{"compound": "trigonal B4P3As (11-20) surface", "space_group": "P3m1", "system": "8.1 Å film", "method": "r2SCAN", "calculated smallest direct gap [eV]": 1.568}
{"compound": "tetragonal Al2CS", "space_group": "I-42d", "method": "rMS-RPBEl", "calculated smallest direct gap [eV]": 1.885}
{"compound": "Sn2SrSe3", "system": "thin (010)-oriented layer, about 11 Å thick (on the ordered crystal's own axes), with Te for the outermost Se", "method": "PBEsol", "calculated smallest direct gap [eV]": 0.804}
{"compound": "orthorhombic CdK2CsF5 (100) surface", "space_group": "Immm", "system": "8.7 Å film", "method": "HSE06", "calculated smallest direct gap [eV]": 5.976}
{"compound": "scheelite-type RbO4I (001) surface", "system": "6.5 Å film", "method": "HSE06", "calculated smallest direct gap [eV]": 4.943}
{"compound": "monoclinic Ge2PtSe2Te2", "space_group": "C2/m", "system": "nanosheet, 2 layers", "method": "HSE06+D3", "calculated smallest direct gap [eV]": 1.111}
{"compound": "monoclinic NbTlOBr4", "space_group": "C2", "method": "HSEsol", "calculated smallest direct gap [eV]": 2.080, "hole mass (harmonic mean over directions) [m_e]": 0.556}
{"compound": "rhombohedral SnInI3", "space_group": "R-3", "method": "HSE06", "calculated smallest direct gap [eV]": 2.565}
{"compound": "trigonal ThNa2F6 (10-10) surface", "space_group": "P321", "system": "15.6 Å film", "method": "HISS", "calculated smallest direct gap [eV]": 9.627}
{"compound": "tetragonal Cd2OSe (110) surface", "space_group": "I-42d", "system": "3.9 Å film", "method": "PBEsol", "calculated smallest direct gap [eV]": 1.859}
{"compound": "Hg2ZnS3", "space_group": "Cmc21", "system": "(100) surface, 6.0 Å film", "method": "PBEsol", "calculated smallest direct gap [eV]": 1.546}
{"compound": "monoclinic TiK2Br4I2", "space_group": "C2/m", "method": "HSE06", "calculated smallest direct gap [eV]": 2.483, "hole mass (harmonic mean over directions) [m_e]": 1.507}
{"compound": "orthorhombic barium trisulfide", "space_group": "Aea2", "method": "HISS", "calculated smallest direct gap [eV]": 2.652, "experiment": "BaS3 (P-421m): optical gap 2.6 eV (give or take 0.1, at room temperature, from a Tauc plot of transmittance, on a polycrystalline film)"}
{"compound": "rhombohedral AlZnSbTe (11-20) surface", "space_group": "R3m", "system": "4.3 Å film", "method": "LAK", "calculated smallest direct gap [eV]": 2.336}
{"compound": "ZnAs2F12", "space_group": "P-1", "system": "sheet, 1 layer", "method": "HSE06+D3", "calculated smallest direct gap [eV]": 6.966}
{"compound": "Pb3Zn2S2Te3", "space_group": "Cm", "system": "(010) surface, 8.2 Å film", "method": "HSE06", "calculated smallest direct gap [eV]": 1.622}
{"compound": "tetragonal PH4I", "space_group": "P4/nmm", "system": "nanosheet, 1 layer", "method": "r²SCAN+D3(BJ)", "calculated smallest direct gap [eV]": 4.499}
{"compound": "Pb3Sn2S4Se", "space_group": "I4mm", "system": "(100) surface, 6.2 Å film", "method": "HSE06", "remark": "doubtful: the cells may differ in a second way, such as a distortion that only some of them made, so their differences needn't come from the stated change", "calculated smallest direct gap [eV]": 1.229}
{"compound": "rhombohedral In2S2Se", "space_group": "R-3m", "system": "nanosheet, 1 layer", "method": "r²SCAN+D3(BJ)", "calculated smallest direct gap [eV]": 1.309}
{"compound": "monoclinic BiLaO4 (001) surface", "space_group": "C2/c", "system": "10.3 Å film", "method": "HSE06", "calculated smallest direct gap [eV]": 2.344}
{"compound": "trigonal Ga4NP2As (11-20) surface", "space_group": "P3m1", "system": "9.3 Å film", "method": "HSE06", "remark": "doubtful: the cells may differ in a second way, such as a distortion that only some of them made, so their differences needn't come from the stated change", "calculated smallest direct gap [eV]": 1.836}
{"compound": "rhombohedral GaHgSbTe (11-20) surface", "space_group": "R3m", "system": "4.4 Å film", "method": "N12-SX", "calculated smallest direct gap [eV]": 2.155}
{"compound": "K4ThO4", "space_group": "C2/m", "system": "(010) surface, 5.6 Å film", "method": "HSEsol+SOC", "calculated smallest direct gap [eV]": 1.482}
{"compound": "rhombohedral ordered Mg0.2Cd0.4Zn0.4Se", "space_group": "R3m", "method": "HSE03", "calculated smallest direct gap [eV]": 1.665, "hole mass (harmonic mean over directions) [m_e]": 0.395}